formula	symmetry	case	theory	remark	result	experiment
Br3OP	Pmn21, #31	keeping the POCl3 lattice	rev-vdW-DF2	doubtful	CBM effective mass 1.15 mₑ	-
Ag3Al5	Cm, #8	(001) in-plane biaxial strain of +2%	EAM (force field)	-	total energy per atom referenced to zero strain 5.112 meV/atom; ⟨σ∥⟩ (tension positive) 2.245 GPa	-
Se4SrY2	P2/m, #10	-	HSE12s	-	calculated min. direct gap 2.111 eV	-
KRhGeS4	Imma	on the lattice of AgRhGeS4	LC-ωPBE	-	calculated bandgap energy 6.9 eV	-
CaO4W	I41/a, #88	[110], [001] shear strain component = +4.5%	DFT-r2SCAN	-	median optical excitation energy 8.793 eV; total energy per atom referenced to zero strain 2.817 meV/atom; shear component of the stress tensor 1.512 GPa	-
CuGaO2	C2, #5	-	DFT-PBEsol	doubtful: a label or description may not fit the structure that was computed	cell volume per atom 12 Å³/atom	CuGaO2 (R-3m): volume = 11.32 Å³/atom (diffraction)
CaYLi2Sn2	P-3m1	-	PET-MAD-S 1.6 (machine-learned potential)	without LO-TO splitting	top zone-centre optical mode 388 cm^-1	-
CO2Sn6	P-31m, #162	-	HISS	-	cell volume per atom 20 Å³/atom	-
MnPtNi2N	P4/mmm	spins parallel	DFT (LDA)	-	magnetic moment 0.6 μB per atom	-
ordered Ge0.5Si4.5C	P3m1, #156	keeping the SnSi9C2 lattice	DFT-HSE06	-	calculated bandgap energy 0.0 eV	-
MgS	P3m1, #156	-	DFT-r2SCAN	-	CBM effective mass 0.29 mₑ	-
MgSiO3 post-perovskite	Cmcm	-1.2% uniaxial strain along [100]	r²SCAN+D3(BJ)	-	total energy per atom referenced to zero strain 2.498 meV/atom; uniaxial stress (+ tensile, − compressive) -7.897 GPa	-
ScPdSn2	P4/nmm	-	DFT-PBEsol	-	calculated bandgap energy 0.0 eV	-
Al4As3Ga2Sb3	P3m1, #156	-	DFT-HSE06	-	enthalpy of formation -0.4 eV/atom	-
Cd5OSe4	I-4m2, #119	-	DFT-r2SCAN	-	enthalpy of formation -0.8 eV/atom	-
AlCdPTe	R3m, #160	-	DFT-r2SCAN	-	calculated min. direct gap 0.917 eV	-